Simulation summary

PBEsol predicts that antifluorite Li2Se [Fm-3m] has a ν_VRH of 0.197, an aggregate compressional wave velocity VP of 4.927 km s⁻¹, a polycrystalline transverse sound velocity of 3.027 km s⁻¹ and a ΘD (elastic) of 382.9 K. PBEsol gives zincblende AlP (+2.4% uniaxial strain along [001]) a ν_VRH of 0.269, an aggregate compressional wave velocity VP of 7.877 km s⁻¹, a polycrystalline transverse sound velocity of 4.426 km s⁻¹ and a ΘD (elastic) of 534.9 K. Experimentally, unstrained AlP (F-43m) has a Debye temperature of 687 K (300 K). PBEsol predicts that Hf3SiN4 [Pm-3m] has a ν_VRH of 0.288, an aggregate compressional wave velocity VP of 5.947 km s⁻¹, a polycrystalline transverse sound velocity of 3.244 km s⁻¹ and a ΘD (elastic) of 480.1 K. LDA predicts that rocksalt CaSe [No. 225] has a ν_VRH of 0.230, an aggregate compressional wave velocity VP of 5.151 km s⁻¹, a polycrystalline transverse sound velocity of 3.050 km s⁻¹ and a ΘD (elastic) of 347.3 K. PBE predicts that B1 CsI has a ν_VRH of 0.292, an aggregate compressional wave velocity VP of 1.957 km s⁻¹, a polycrystalline transverse sound velocity of 1.062 km s⁻¹ and a ΘD (elastic) of 89.88 K. Experiment gives CsI (CsCl type, Pm-3m) a longitudinal speed of sound of 2.225 km/s (286 K, Hill average of single-crystal elastic constants, ultrasonic pulse) and a transverse speed of sound of 1.276 km/s (286 K, Hill average of single-crystal elastic constants, ultrasonic pulse). Experiment gives CsI (Pm-3m) a Debye temperature of 100 K. Experiment gives CsI (cubic, Pm-3m) a Poisson's ratio of 0.27 (293 K, polycrystal average from single-crystal data). PBEsol predicts that WTaCSi [Pmm2] has a ν_VRH of 0.325, an aggregate compressional wave velocity VP of 5.469 km s⁻¹, a polycrystalline transverse sound velocity of 2.783 km s⁻¹ and a ΘD (elastic) of 391.3 K. r²SCAN gives cubic Laves phase LuAl2 [No. 227] a ν_VRH of 0.182, an aggregate compressional wave velocity VP of 5.332 km s⁻¹, a polycrystalline transverse sound velocity of 3.323 km s⁻¹ and a ΘD (elastic) of 408.2 K. Measurements on LuAl2 (Fd-3m) find a Debye temperature of 384 K (MgCu2 type, calorimetric, specific heat). PBEsol gives zincblende SiGe (+1% biaxial strain in the (001) plane) a ν_VRH of 0.204, an aggregate compressional wave velocity VP of 6.253 km s⁻¹, a polycrystalline transverse sound velocity of 3.815 km s⁻¹ and a ΘD (elastic) of 451.1 K. LDA predicts that zinc-blende BeSe [F-43m] (at 12 GPa) has a ν_VRH of 0.286, an aggregate compressional wave velocity VP of 6.546 km s⁻¹, a polycrystalline transverse sound velocity of 3.581 km s⁻¹ and a ΘD (elastic) of 485.1 K. PET-OMAD-S (machine-learned potential) predicts that the potassium hydride KH [No. 225] has a ν_VRH of 0.195, an aggregate compressional wave velocity VP of 4.339 km s⁻¹, a polycrystalline transverse sound velocity of 2.670 km s⁻¹ and a ΘD (elastic) of 312.9 K. PBEsol predicts that WMoCSi [No. 25] has a ν_VRH of 0.311, an aggregate compressional wave velocity VP of 6.311 km s⁻¹, a polycrystalline transverse sound velocity of 3.308 km s⁻¹ and a ΘD (elastic) of 472.2 K. PBEsol predicts that rocksalt SrTe has a ν_VRH of 0.247, an aggregate compressional wave velocity VP of 3.622 km s⁻¹, a polycrystalline transverse sound velocity of 2.101 km s⁻¹ and a ΘD (elastic) of 209.9 K. PET-OMAD-S (machine-learned potential) predicts that NaCl-type BaS has a ν_VRH of 0.274, an aggregate compressional wave velocity VP of 4.170 km s⁻¹, a polycrystalline transverse sound velocity of 2.327 km s⁻¹ and a ΘD (elastic) of 243.1 K. PBEsol gives wurtzite BN (+0.8% biaxial strain in the (11-20) plane) a ν_VRH of 0.114, an aggregate compressional wave velocity VP of 15.88 km s⁻¹, a polycrystalline transverse sound velocity of 10.48 km s⁻¹ and a ΘD (elastic) of 1883 K. As measured, BN (F-43m) has a Poisson's ratio of 0.12 (single crystal, dense-aggregate value from single-crystal elastic constants). As measured, unstrained BN (wurtzite, P63mc) has a longitudinal speed of sound of 16000 m/s (orientational average, inelastic X-ray scattering), a transverse speed of sound of 11450 m/s (orientational average, inelastic X-ray scattering) and a Debye temperature of 1400 K (300 K). PBEsol gives diamond cubic Sn a ν_VRH of 0.277, a theoretical Vickers hardness (Hv, empirical model) of 3.312 GPa, an aggregate compressional wave velocity VP of 3.555 km s⁻¹, a polycrystalline transverse sound velocity of 1.973 km s⁻¹ and a ΘD (elastic) of 200.1 K. In experiments on Sn (Fd-3m), the Debye temperature is 210 K (gray). In experiments on Sn (I41/amd), the Poisson's ratio is 0.36, the longitudinal speed of sound is 3380 m/s (293 K) and the transverse speed of sound is 1.67 km/s (298 K). In experiments on Sn (body-centred tetragonal, I41/amd), the Knoop hardness is 7 kgf/mm². PBE gives NaCl-type LiBr a ν_VRH of 0.241, an aggregate compressional wave velocity VP of 3.708 km s⁻¹, a polycrystalline transverse sound velocity of 2.167 km s⁻¹ and a ΘD (elastic) of 259.7 K. In experiments on LiBr (Fm-3m), the Poisson's ratio is 0.255 (NaCl structure, polycrystal, 298 K, Voigt-Reuss-Hill average of single-crystal constants, from single-crystal elastic constants), the longitudinal speed of sound is 3.621 km/s (isotropic speed), the transverse speed of sound is 2.072 km/s (isotropic speed) and the Debye temperature is 249 K (NaCl structure, 298 K, from elastic constants). LDA predicts that CsCl-type BePd has a ν_VRH of 0.338, an aggregate compressional wave velocity VP of 5.857 km s⁻¹, a polycrystalline transverse sound velocity of 2.896 km s⁻¹ and a ΘD (elastic) of 439.0 K. PBE gives rock-salt MgSe [Fm-3m] a ν_VRH of 0.222, an aggregate compressional wave velocity VP of 5.324 km s⁻¹, a polycrystalline transverse sound velocity of 3.183 km s⁻¹ and a ΘD (elastic) of 380.8 K. PBE predicts that rock-salt CaO [Fm-3m] has a ν_VRH of 0.215, an aggregate compressional wave velocity VP of 7.877 km s⁻¹, a polycrystalline transverse sound velocity of 4.744 km s⁻¹ and a ΘD (elastic) of 646.6 K. Experimentally, it has a Poisson's ratio of 0.212 (rock salt, 298 K, Hill average of single-crystal constants, ultrasonic pulse), a longitudinal speed of sound of 8.12 km/s (298 K), a transverse speed of sound of 4.812 km/s (lime, polycrystal, 298 K, 98% dense, ultrasonic interferometry) and a Debye temperature of 674.9 K (rock salt, 298 K, from elastic constants, Hill average, pulse ultrasonics). PBEsol gives zinc-blende InP [F-43m] (+2.4% uniaxial strain along [111]) a ν_VRH of 0.281, an aggregate compressional wave velocity VP of 4.725 km s⁻¹, a polycrystalline transverse sound velocity of 2.606 km s⁻¹ and a ΘD (elastic) of 292.8 K. As measured, unstrained InP (F-43m) has a Poisson's ratio of 0.36, a longitudinal speed of sound of 4.99 km/s and a transverse speed of sound of 3.1 km/s. As measured, unstrained InP (sphalerite, F-43m) has a Debye temperature of 412 K (140 K, calorimetric, from heat capacity at the stated temperature). PBEsol gives the Y-Rh-Ga compound YRh3Ga [No. 221] a ν_VRH of 0.390. PBE predicts that rocksalt PbSe has a ν_VRH of 0.256, an aggregate compressional wave velocity VP of 3.248 km s⁻¹, a polycrystalline transverse sound velocity of 1.861 km s⁻¹ and a ΘD (elastic) of 198.2 K. In experiments on PbSe (Fm-3m), the Poisson's ratio is 0.27 (polycrystal, PECS sintered), the longitudinal speed of sound is 3200 m/s (300 K, ultrasonic pulse-echo), the transverse speed of sound is 1760 m/s (NaCl type) and the Debye temperature is 153 K (rock salt, ceramic, calorimetric, low-temperature heat capacity). PBEsol predicts that fluorite-type SrCl2 [No. 225] has a ν_VRH of 0.327, an aggregate compressional wave velocity VP of 4.274 km s⁻¹, a polycrystalline transverse sound velocity of 2.167 km s⁻¹ and a ΘD (elastic) of 239.3 K. Experimentally, it has a Poisson's ratio of 0.313 (fluorite, 300 K, Hill average of single-crystal constants, pulse ultrasonic elastic constants), a longitudinal speed of sound of 4.122 km/s (fluorite), a transverse speed of sound of 2.168 km/s (fluorite, 300 K, isotropic Hill average from single-crystal constants, pulse ultrasonic elastic constants) and a Debye temperature of 235.7 K (fluorite, 300 K, from elastic constants, from Hill average velocities, pulse ultrasonic elastic constants). PBEsol gives B1 PbTe (at 1 GPa) a ν_VRH of 0.258, an aggregate compressional wave velocity VP of 3.212 km s⁻¹, a polycrystalline transverse sound velocity of 1.835 km s⁻¹ and a ΘD (elastic) of 189.8 K. Experimentally, PbTe (Fm-3m) at ambient pressure has a longitudinal speed of sound of 2.807 km/s, a transverse speed of sound of 1610 m/s (300 K, ultrasonic pulse-echo) and a Debye temperature of 176.9 K (from elastic constants, ultrasonic pulse echo). Experimentally, PbTe (cubic, Fm-3m) at ambient pressure has a Poisson's ratio of 0.27 (polycrystal, 293 K). PBEsol predicts that rock-salt AgBr [Fm-3m] (at 6 GPa) has a ν_VRH of 0.430. Measurements on AgBr (Fm-3m) at ambient pressure find a Poisson's ratio of 0.401 (isotropic-solid value). PET-OMAD-S (machine-learned potential) gives B1 KBr a ν_VRH of 0.276, an aggregate compressional wave velocity VP of 3.001 km s⁻¹, a polycrystalline transverse sound velocity of 1.670 km s⁻¹ and a ΘD (elastic) of 169.1 K. Experiment gives it a Poisson's ratio of 0.3 (rocksalt), a longitudinal speed of sound of 3.032 km/s (NaCl structure, polycrystal, derived from elastic constants and density, VRH average), a transverse speed of sound of 1.696 km/s (rock salt, single crystal, 300 K, Hill average of single-crystal constants, ultrasonic pulse) and a Debye temperature of 174 K (cubic). PBEsol predicts that half-Heusler TiPtGe [F-43m] (at 3 GPa) has a ν_VRH of 0.339, an aggregate compressional wave velocity VP of 5.120 km s⁻¹, a polycrystalline transverse sound velocity of 2.530 km s⁻¹ and a ΘD (elastic) of 328.9 K. PBEsol predicts that MgTe [Fm-3m] has a ν_VRH of 0.230, an aggregate compressional wave velocity VP of 4.394 km s⁻¹, a polycrystalline transverse sound velocity of 2.602 km s⁻¹ and a ΘD (elastic) of 290.5 K. PBEsol predicts that the potassium aluminum silicide KAlSi [No. 216] has a ν_VRH of 0.323, an aggregate compressional wave velocity VP of 5.245 km s⁻¹, a polycrystalline transverse sound velocity of 2.685 km s⁻¹ and a ΘD (elastic) of 307.6 K. PET-OMAD-S (machine-learned potential) predicts that B2 ScAg [No. 221] has a ν_VRH of 0.333, an aggregate compressional wave velocity VP of 4.421 km s⁻¹, a polycrystalline transverse sound velocity of 2.213 km s⁻¹ and a ΘD (elastic) of 275.4 K. PBEsol predicts that the Ti-Nb-Mo-Al compound TiNbMoAl [No. 216] has a ν_VRH of 0.370, an aggregate compressional wave velocity VP of 5.961 km s⁻¹, a polycrystalline transverse sound velocity of 2.709 km s⁻¹ and a ΘD (elastic) of 360.9 K. LDA predicts that the aluminum antimonide AlSb [No. 216] has a ν_VRH of 0.276, a theoretical Vickers hardness (Hv, empirical model) of 4.476 GPa, an aggregate compressional wave velocity VP of 4.723 km s⁻¹, a polycrystalline transverse sound velocity of 2.629 km s⁻¹ and a ΘD (elastic) of 284.4 K. Measurements on AlSb (F-43m) find a Poisson's ratio of 0.268 (isotropic average of measured elastic constants), a Knoop hardness of 4 GPa, a longitudinal speed of sound of 4.85 km/s (298 K), a transverse speed of sound of 2.84 km/s and a Debye temperature of 292 K (zincblende, 300 K).